Calculated properties

We ran LDA on NiClI (R3m) (at a pressure of 1 GPa) and found that its highest spin moment of any atom is 1.118 Bohr magnetons.
We ran PBEsol+D3 on MgCdSn2O6 (R3) ((10-10)-plane biaxial strain: +1.5%) and found that its calculated energy band gap is 1.6 eV.
When Pt4S3Se5 (P3m1) (P3m1 ordering, 38% unlike pairs) is calculated with r2SCAN+D3(BJ), the electronic density of states near the Fermi level (within about 0.4 eV) is 0.191 states/eV per atom and the ΔE relative to the P3m1 ordered structure (25% unlike pairs) is 1.343 meV atom⁻¹.
We ran optB88-vdW on LiPd2Sn (Fm-3m) and found that its ΔH_f is -0.6 eV atom⁻¹.
When La2YScO6 (Amm2) is calculated with MACE-MPA-0 (machine-learned potential), the ΔH_f is -3.6 eV atom⁻¹.
We ran LDA on ZrTaTi2Si4 (Cmmm) and found that its electronic density of states near the Fermi level (within about 0.2 eV) is 0.578 states/eV per atom.
When AgCuSn (P3m1) is calculated with MACE-MPA-0 (machine-learned potential), the ΔH_f is 0.2 eV atom⁻¹.
We ran SevenNet-l3i5 (machine-learned potential) on InGa4AlSb6 (P3m1) (remark: without LO-TO splitting) and found that its top zone-centre optical mode is 259 cm-1.
We ran PBEsol on BaCaMg4P4 (P2/m) ((100)-plane biaxial strain: +1%) and found that its hole effective mass (harmonic mean over directions) is 0.330 m0, its total energy per atom referenced to zero strain is 1.724 meV atom⁻¹ and its ⟨σ_∥⟩ (tension positive) is 1.224 GPa.
When rock-salt LiCl (Fm-3m) (-1% biaxial strain in the (001) plane) is calculated with WC, the calculated energy band gap is 6.4 eV. Experiment gives unstrained LiCl (Fm-3m) a band gap of 9.4 eV.
We ran PBE on TiTaGeSi3 (C2) and found that its electronic density of states near the Fermi level (within about 0.2 eV) is 0.271 states/eV per atom.
When Ta2NbN3 (P-6) ((10-10)-plane biaxial strain: +2%) is calculated with PBEsol (remark: doubtful: the average over energy may be far from the value at the Fermi level itself, and can even change the other way), the electronic density of states near the Fermi level (within about 0.2 eV) is 0.115 states/eV per atom.
We ran MS2 on YSc3AlN5 (Cm) and found that its ΔH_f is -1.8 eV atom⁻¹.
We ran PET-OMat-S (machine-learned potential) on Hf2WRuN4 (Pmmm) and found that its compression modulus is 263 GPa.
When CoNi2Fe3 (P3m1) is calculated with PBEsol, the net spin moment is 1.8 Bohr magnetons per atom.
When HfZr3Si4 (Pm) (strained +1.2% in shear between [100] and [010]) is calculated with PBEsol, the average nearest-neighbor distance is 2.573 Å, the min. Zr–1NN distance is 2.703 Å and the maximum distance from Zr to its first-shell neighbors is 2.900 Å.
We ran r2SCAN on Lu2Fe3Si5 (Ibam) and found that its calculated energy band gap is 0.0 eV. In experiments on Lu2Fe3Si5 (Sc2Fe3Si5 type, P4/mnc), the band gap is 0 eV (a metal, no gap).
We ran PBEsol on rock-salt TiC (Fm-3m) (-1% uniaxial strain along [001]) and found that its V/N is 10 A^3/atom. In experiments on unstrained TiC (Fm-3m), the volume is 10.13 Å³/atom (diffraction).
When Li4CuAsF3 (P6/mmm) (at 4.5 GPa) is calculated with PBEsol, the length of lattice vector a is 4.964 Å, the c-axis lattice parameter is 4.845 Å, the density ρ is 3.585 g/cm³, the average nearest-neighbor distance is 1.956 Å, the min. As–1NN distance is 2.423 Å and the maximum distance from As to its first-shell neighbors is 2.423 Å.
When TiNb3Ir8 (P-4m2) is calculated with MACE-MPA-0 (machine-learned potential), the ΔH_f is -0.3 eV atom⁻¹.
We ran r2SCAN on La3TiAl2O9 (Cmmm) ((001)-plane biaxial strain: +0.8%) and found that its electronic density of states near the Fermi level (within about 0.4 eV) is 0.192 states/eV per atom, its spin polarisation in the vicinity of the Fermi level is 65.84 %, its highest spin moment of any atom is 0.711 Bohr magnetons, its total energy per atom referenced to zero strain is 1.490 meV atom⁻¹ and its ⟨σ_∥⟩ (tension positive) is 2.668 GPa.
When SnSSe (P3m1) (in the GeSSe lattice) is calculated with HSEsol, the calculated E_g^dir is 2.069 eV.
We ran HSE06@PBE on a 2D form of ZnSnBr6 (in the ZnGeBr6 lattice) and found that its calculated energy band gap is 3.2 eV.
When La3Zr3In2C2 (P-4m2) is calculated with PBEsol, the ΔH_f is -0.3 eV atom⁻¹.